How well do first-principles methods describe C14H8CuN6O2 (P-1)?

Volume
- expt.: 10.46 Å³/atom (100 K, diffraction)
- calculated, r²SCAN+rVV10: 10.06 Å³/atom